Simulation summary

Experimentally, SrGa2O4 (phase not stated) has an optical gap of 4.7 eV (optical absorption). Calculations on monoclinic SrGa2O4 in #14 with PBEsol yield a calculated bandgap energy of 3.16 eV.
Experimentally, ZnSe (F-43m) has a shear modulus of 29.1 GPa, a Young's modulus of 67.2 GPa (polycrystal, 298 K, chemical vapour deposited), a Poisson's ratio of 0.28 (sphalerite, CVD material), a C11 of 89.5 GPa (zinc blende) and a C12 of 48.8 GPa (cubic, 293 K). With vdW-DF3-opt2, we obtain for ZnSe a shear modulus (isotropic average) of 27.3 GPa, a Young's modulus (isotropic average) of 71.3 GPa, an isotropic Poisson ratio ν of 0.304, a single-crystal elastic constant C11 of 82.9 GPa, a single-crystal elastic constant C12 of 49.4 GPa and a single-crystal elastic constant C13 of 49.4 GPa.
As measured, Rb2S (Fm-3m) has a = 7.64 Å (CaF2 type (C1)). With HSEsol, we obtain for antifluorite Rb2S a length of lattice vector a of 7.665 Å.
Calculations on cubic MgCr2O4 in #227 with r2SCAN+U (remark: in its own antiferromagnetic order) yield a magnetic moment of 0.00 μ_B/atom.
Calculations on B2 ZrIr with r2SCAN, corrected for spin-orbit coupling yield an E_form of -0.83 eV per atom.
In experiments on YbFeO3 (Pnma), a = 5.557, b = 7.57, c = 5.233 Å (diffraction, on the paper's own axes). Calculations on orthoferrite YbFeO3 in Pnma with r2SCAN+D4 yield a length of lattice vector a of 5.551 Å, a lattice constant b of 7.521 Å and a c lattice constant of 5.208 Å.
With rev-vdW-DF2, we obtain for URu2Si2 in I4/mmm an E_form of -0.63 eV per atom.
In the lab, Zn2In2S5 (R3m) shows a band gap of 2.7 eV (IIIa, 300 K, direct, E perpendicular to c, absorption). Calculations on rhombohedral Zn2In2S5 in #160 (after r2SCAN+rVV10 structural relaxation) with TASK yield a calculated bandgap energy of 0.74 eV.
When Na2In2SiS6 (Cc) is measured, the band gap is 3.27 eV (monoclinic). Calculations on monoclinic Na2In2SiS6 in #9 with RPBE yield a calculated minimum vertical gap between the valence and conduction bands of 2.30 eV.
In the lab, ThS (Fm-3m) shows a formation enthalpy of -94.5 kcal/mol (single crystal, 298 K). With r2SCAN, we obtain for ThS in Fm-3m an E_form of -2.03 eV per atom.
When Nd3Te4 (I-43d) is measured, the volume is 29.95 Å³/atom (diffraction). With PBE+D3, we obtain for Th3P4-type Nd3Te4 a volume of 29.8 Å³/atom.
Experimentally, ZrCl4 (P2/c) has a = 6.361, b = 7.407, c = 6.256 Å (X-ray diffraction, on the paper's own axes). With revTPSS, we obtain for monoclinic ZrCl4 in #13 (remark: it relaxed far from the starting structure) a length of lattice vector a of 7.576 Å, a lattice constant b of 8.982 Å, a c lattice constant of 6.305 Å and a lattice parameter β of 105.08 °.
Experiment gives Ag2GeS3 (Cmc21) a formation enthalpy of -198 kJ/mol (298 K, EMF). With LAK, we obtain for orthorhombic Ag2GeS3 in #36 an E_form of -0.38 eV per atom.
As measured, Yb (fcc, Fm-3m) has a longitudinal speed of sound of 1820 m/s. As measured, Yb (α) has a Debye temperature of 117.6 K (0 K, calorimetric). Calculations on Yb in Fm-3m with rev-vdW-DF2 yield a longitudinal sound velocity of 2.03 km/s, a transverse elastic wave velocity of 1.14 km/s and a T_D of 104 K.
Measurements on ZnGa2S4 (I-4) find a = 5.274, c = 10.44 Å (defect chalcopyrite, 298 K, structure uncertain). Calculations on defect chalcopyrite ZnGa2S4 with vdW-DF-cx yield a length of lattice vector a of 5.264 Å and a c lattice constant of 10.352 Å.
Calculations on rock-salt VN with rev-vdW-DF2 yield a magnetic moment of 0.00 μ_B/atom.